| Compound | Space group | Case | Method | Theoretical electronic band gap [eV] | experiment |
|---|---|---|---|---|---|
| PbCdS2 | Cm | at 0.5 GPa | LAK | 0.23 | - |
| Cd7Ge | P4/mmm | on the lattice of Cd7Sn | GGA-PBE | 0.00 | - |
| ReTe2 | R3m | at 1.5 GPa | DFT-LDA | 0.00 | - |
| L12 AuAg3 | Pm-3m | - | WC | 0.00 | - |
| K3TaSb2O9 | P-3m1 | - | PBE0@PBE | 4.12 | - |
| Ruddlesden–Popper Ca3Mn2O7 | Cmc2_1 | +3% uniaxial strain along [001], other dimensions held | r²SCAN | 0.74 | unstrained Ca3Mn2O7 (Cmc21): band gap = 1.29 eV (polycrystal, 295 K, diffuse reflectance) |
| KBiTi2O6 | Fm-3m | on the lattice of KBiHf2O6 | HSEsol | 2.16 | unstrained K0.5Bi0.5TiO3 (alloy, P4mm): optical gap = 3.01 eV (ceramic, direct, UV-visible) |
| otavite (CdCO3) | - | - | SCAN | 3.32 | - |
| Hf2ZrGeO8 | Amm2 | - | DFT-LDA | 2.36 | - |
| defect chalcopyrite HgGa2Se4 | I-4 | -1.5% uniaxial strain along [001] | GGA-PBE | 1.07 | unstrained HgGa2Se4 (defect chalcopyrite, I-4): band gap = 1.95 eV (298 K) |
| CaC2-III | - | - | DFT-LDA | 1.95 | - |
| cooperite (PtS) | - | -0.75% biaxial strain in the (001) plane | PBE0@PBE | 2.25 | unstrained PtS (P42/mmc): optical gap = 1.4 eV (at an unstated temperature, by diffuse reflectance) |
| ordered Ge0.5Si0.5O2 | Cmmm | +1% uniaxial strain along [010] | r2SCAN0 | 6.31 | - |
| Ti2Sn3O10 | P-42_1m | - | r²SCAN | 2.31 | - |
| ordered In0.5Ga0.5N | P-4m2 | - | GGA-PBEsol | 0.29 | In0.5Ga0.5N (alloy, wurtzite, P63mc): band gap = 1.75 eV (film, 295 K, optical absorption) |
| ordered Sn0.75Ge0.25O2 | I-42m | -2.4% biaxial strain in the (001) plane | GGA-PBEsol | 1.27 | - |
| Co2PtPd | Cmmm | -1% uniaxial strain along [001] | GGA-PBE | 0.00 | - |
| PbSn4Se5 | I4/mmm | +2.25% uniaxial strain along [100] | GGA-PBE | 0.00 | - |
| Mg6Zn2Te7Se | Imm2 | -2.25% biaxial strain in the (001) plane | GGA-PBEsol | 0.45 | - |
| Ba2ZrTiO6 | P4/mmm | +2.4% biaxial strain in the (001) plane, other dimensions held | HSE | 3.57 | unstrained Ba2ZrTiO6 (alloy, Pm-3m): band gap = 3.3 eV (diffuse reflectance) |
| Pb2ScTaO6 | Pmm2 | - | rVV10 | 2.48 | - |
| SbNbS4 | P-6m2 | - | rVV10 | 0.00 | - |
| BaSrRu2O6 | Imm2 | - | HSEsol | 0.00 | - |
| wurtzite CuCl | - | - | PW91 | 0.94 | CuCl (F-43m): band gap = 3.4 eV (0 K) |